Computed values

MgHf2N3I (P4/mmm), neutral N vacancy (6-fold site), 28-atom cell; r²SCAN; density of states within about 0.4 eV of the Fermi level 0.221 states/eV per atom
Hf3ZrSe5S3, 2D form; r²SCAN; theoretical band gap 0.98 eV
SnSi2GeO8 (P-1, #2); GGA-PBE; volume 9.5 Å³ per atom
(100)-oriented tetragonal Pt2Si surface, 7.9 Å film; GGA-PBE (remark: doubtful: it includes the strain energy of another functional's geometry); surface energy 1.51 J/m²
(001)-oriented CdSb4 surface (P21/c, #14), 9.1 Å film; PET-OMat-S (machine-learned potential); surface energy 0.29 J/m²
(100)-oriented Ti3MoN2 surface (Imm2, #44), 8.2 Å film; GGA-PBE; theoretical band gap 0.00 eV
In2SeS (R3m), sheet, 2 layers; PBE0@PBE (remark: doubtful); ionization energy 6.80 eV
rock-salt SnSe (Fm-3m), (001) surface, 12.0 Å film; LDA; theoretical smallest direct gap 0.597 eV; vs experimental value: bulk SnSe (orthorhombic layered Pmcn, Pnma): smallest direct gap 1.05 eV (300 K, polarised white-light reflection/transmission)
MoGeSi (I4mm, #107), As_Ge center, 1 in 9; GGA-PBE; substitution energy 0.32 eV
Ga2TeS, 2D form; HSE; theoretical band gap 1.76 eV
CuO (P42/mmc, #131); GGA-PBEsol; density of states within about 0.2 eV of the Fermi level 0.559 states/eV per atom; mean Fermi velocity 2.969 10⁵ m/s
Pb2SSe (P4/mmm, #123); PET-OMAD-S (machine-learned potential); volume 27.1 Å³ per atom
PbHgS2 (R3m), Au substituting for Hg, 1 in 7; rev-vdW-DF2 (remark: doubtful); net spin moment of the cell 0.118 μB; largest spin moment on one atom 0.022 μB
(010)-oriented CoPtNi surface (Imm2, #44), 8.9 Å film; GGA-PBE; work function 4.92 eV
WN (P63mc, #186); GGA-PBEsol; volume 11.6 Å³ per atom; vs experimental value: WN (P-6m2): volume 10.23 Å³/atom (diffraction)
(110)-oriented zinc-blende CdSe surface, 6.4 Å film; bond-order (force field); surface energy 0.75 J/m²
Mg2AsI (R3m, #160), V_Mg (q = 0) center (4-fold site), 28-atom cell, from the pure elements; LAK (remark: doubtful: it includes the strain energy of another functional's geometry); formation energy 1.30 eV
Hf3ZrO8 (P-42m); GGA-PBE; lattice constant a 5.087 Å; lattice constant c 5.241 Å
(110)-oriented zinc-blende CdO surface, 7.2 Å film; LDA; theoretical smallest direct gap 0.624 eV; vs experimental value: CdO (Fm-3m): smallest direct gap 2.22 eV (polycrystal, optical, degenerate n-type, annealed at 800 C, Burstein-shifted, photocurrent spectroscopy)
RhCoAl2 (P4/mmm, #123); WC (remark: doubtful: it includes the strain energy of another functional's geometry); formation energy -0.83 eV per atom
Zn2SSe (R3m, #160), S_Zn (q = 0) center (next to 1 S and 3 Se), 28-atom cell; GGA-PBEsol; mean outward shift of the defect site's first shell of neighbours 0.107 Å; largest shift of a host atom 0.307 Å
(11-20)-oriented MgZrN2 surface (R-3m, #166), 8.0 Å film; r2SCAN+rVV10; electron affinity 2.83 eV
Fe3CoNi2 (Pmmm, #47), Zn_Ni center, 1 in 12; GGA-PBE; lattice constant a 2.522 Å; lattice constant b 3.564 Å; lattice constant c 7.606 Å; mean distance from the doped site to its 12 nearest neighbours 2.558 Å; change in volume per atom 0.467 %
Fe3Sn (Fm-3m, #225); SCAN (remark: doubtful: it includes the strain energy of another functional's geometry); formation energy 0.10 eV per atom
GaAl2As3, (100)-oriented slab, about 8 Å thick ({110} on the underlying cubic axes); HSE06@PBE; theoretical band gap 1.83 eV
(010)-oriented TiTaSi4 surface (Amm2, #38), 3.5 Å film; GGA-PBEsol; work function 4.71 eV
BiSbTe3 (R3m), sheet, 2 layers; r2SCAN+D4; theoretical smallest direct gap 0.616 eV
CsCl-type CoAl, Sn_Al center, 1 in 16; GGA-PBEsol; lattice constant a 2.842 Å; mean distance from the doped site to its 8 nearest neighbours 2.504 Å; change in volume per atom 2.083 %
Ba3ZrHf2O9 (P4/mmm, #123); r²SCAN; theoretical widest gap near the Fermi level 3.930 eV; theoretical gap between filled and empty levels 3.930 eV
ScInN2 (R-3m, #166), V_Sc (q = 0) center, 28-atom cell, from the pure elements; PET-OMat-S (machine-learned potential); formation energy 8.23 eV
(0001)-oriented Mn3Sn surface (P63/mmc, #194), 8.5 Å film; GGA-PBE (remark: doubtful: it includes the strain energy of another functional's geometry); surface energy 1.52 J/m²
R8 Si (R-3), (11-20) surface, 7.1 Å film, hydrogen-capped; GGA-PBE; electron affinity 3.48 eV